Simulation summary

Task: estimate the DFT-PBEsol result for a neutral Al interstitial in fluorite-type Al2Cu (space group Fm-3m) (24-atom cell).
Answer: DOS within ~0.4 eV of EF 0.268 states/eV per atom

Q: What does TPSS give for silicon-site arsenic (site 2 of 3) in Ir4GeSi3 (space group No. 26) (16.7% As-doped)?
A: The DOS within ~0.4 eV of EF is 0.391 states/eV per atom.

Task: estimate the PBE+D3(BJ) result for Ga4AsSb3 (space group No. 160).
Answer: DOS within ~0.4 eV of EF 0.049 states/eV per atom

Task: estimate the DFT (LDA) result for Sn3SiGe3C (space group No. 156).
Answer: DOS within ~0.4 eV of EF 0.278 states/eV per atom

Q: What does DFT-r2SCAN give for carbon-site nitrogen (site 4 of 8) in Mo3Si5C8 (space group No. 156) (12.5% N-doped)?
A: The DOS within ~0.4 eV of EF is 0.397 states/eV per atom.

Task: estimate the optB86b-vdW result for Si4Ge2CSn (space group No. 6).
Answer: DOS within ~0.4 eV of EF 0.151 states/eV per atom

Task: estimate the DFT-PBEsol result for titanium-site scandium in rock-salt TiC (space group No. 225) (1 out of 16).
Answer: DOS within ~0.4 eV of EF 0.164 states/eV per atom

Task: estimate the DFT-PBE result for silicon-site indium in TiVSiGe (space group No. 25) (25% In-doped).
Answer: DOS within ~0.4 eV of EF 0.788 states/eV per atom

Task: estimate the DFT-PBEsol result for ZrFe6Ge6 (space group No. 191).
Answer: DOS within ~0.4 eV of EF 0.990 states/eV per atom, spin polarisation near the Fermi level -38.18 % and maximum atom-resolved spin moment 1.359 μ_B
Experimentally, it has an ordered moment of 1.96 μB (for Fe, 2 K, powder neutron diffraction).

Q: What does DFT-PBE give for neutral ruthenium on the iridium site in RuIr (space group No. 166) (32-site supercell)?
A: The DOS within ~0.4 eV of EF is 0.982 states/eV per atom.

Task: estimate the DFT-PBE result for aluminum-site gallium (site 3 of 4) in Cu3Al5 (space group No. 25) (10% Ga-doped).
Answer: DOS within ~0.4 eV of EF 0.332 states/eV per atom

Task: estimate the DFT-PBE result for lutetium-site hafnium in NaCl-type LuBi (6.25% Hf-doped).
Answer: DOS within ~0.4 eV of EF 0.203 states/eV per atom

Task: estimate the DFT-PBE result for indium-site cadmium (site 2 of 2) in In3AlSb3As (space group No. 47) (8.33% Cd-doped).
Answer: DOS within ~0.4 eV of EF 0.519 states/eV per atom

Task: estimate the DFT-PBEsol result for AgCu5Sn2 (space group Pmm2).
Answer: DOS within ~0.4 eV of EF 0.257 states/eV per atom

Task: estimate the PBE+U result for rock-salt EuS (space group Fm-3m).
Answer: DOS within ~0.4 eV of EF 0.157 states/eV per atom, spin polarisation near the Fermi level 89.24 % and maximum atom-resolved spin moment 6.842 μ_B

Q: What does DFT (LDA) give for 1T-PtSe2 (space group P-3m1)?
A: The DOS within ~0.4 eV of EF is 0.279 states/eV per atom.

Q: What does DFT (LDA) give for neutral carbon in an interstitial position in 6R-CaSi2 (24-site supercell)?
A: The DOS within ~0.4 eV of EF is 0.202 states/eV per atom.

Task: estimate the DFT-PBEsol result for nitrogen-site chlorine in Hf4C3N (space group No. 123) (+1.6% biaxial strain in the (001) plane, 1/4 doping).
Answer: DOS within ~0.4 eV of EF 0.193 states/eV per atom

Q: What does DFT-PBE give for antimony-site tin (13-fold site) in Co3Ag3Sb2 (space group No. 99) (25% Sn-doped)?
A: The DOS within ~0.4 eV of EF is 0.872 states/eV per atom, the spin polarisation near the Fermi level is -45.79 %, the net magnetic moment of the simulation cell (spin only) is 7.654 μ_B and the maximum atom-resolved spin moment is 1.579 μ_B.

Task: estimate the DFT-PBEsol result for nickel-site manganese in CoNiSi (space group No. 216) (1 out of 8).
Answer: DOS within ~0.4 eV of EF 1.188 states/eV per atom, spin polarisation near the Fermi level -38.78 % and maximum atom-resolved spin moment 1.155 μ_B

Task: estimate the optB88-vdW result for selenium-site chlorine in Ta3NbS7Se (space group No. 156) (1 out of 4).
Answer: DOS within ~0.4 eV of EF 0.605 states/eV per atom

Q: What does r2SCAN+SOC give for sulfur-site phosphorus (site 3 of 5) in Ta2Mo2S5Te3 (space group No. 8) (1 out of 10)?
A: The DOS within ~0.4 eV of EF is 0.475 states/eV per atom.

Q: What does BLYP give for TaRuO4 (space group Pmmm)?
A: The DOS within ~0.4 eV of EF is 0.585 states/eV per atom.

Task: estimate the AM05 result for hcp Mg (space group P63/mmc).
Answer: DOS within ~0.4 eV of EF 0.381 states/eV per atom

Q: What does TPSS give for platinum-site silver in niggliite (PtSn) (12.5% Ag-doped)?
A: The DOS within ~0.4 eV of EF is 0.400 states/eV per atom.

Task: estimate the DFT-r2SCAN result for lithium-site magnesium in LiHg3 (space group No. 194) (+1.2% biaxial strain in the (0001) plane, 1/6 doping).
Answer: DOS within ~0.4 eV of EF 0.268 states/eV per atom

Task: estimate the r2SCAN+rVV10 result for HfSTe (space group No. 187).
Answer: DOS within ~0.4 eV of EF 0.474 states/eV per atom

Q: What does DFT-PBEsol give for a neutral V-on-Ta antisite in TaVC (space group P3m1) (27-atom cell)?
A: The DOS within ~0.4 eV of EF is 0.539 states/eV per atom.

Task: estimate the DFT-PBE result for Pd3Pb (space group No. 221) (remark: doubtful).
Answer: DOS within ~0.4 eV of EF 0.281 states/eV per atom

Q: What does DFT-r2SCAN give for aluminum-site gallium in NbRu2Al (space group No. 123) (25% Ga-doped)?
A: The DOS within ~0.4 eV of EF is 0.277 states/eV per atom.

Task: estimate the DFT-r2SCAN result for silver-site indium in AgAl3 (space group No. 12) (1 out of 9) (remark: doubtful).
Answer: DOS within ~0.4 eV of EF 0.313 states/eV per atom

Q: What does DFT (LDA) give for copper-site cadmium in Au3Cu (space group No. 123) (1 out of 8)?
A: The DOS within ~0.4 eV of EF is 0.280 states/eV per atom.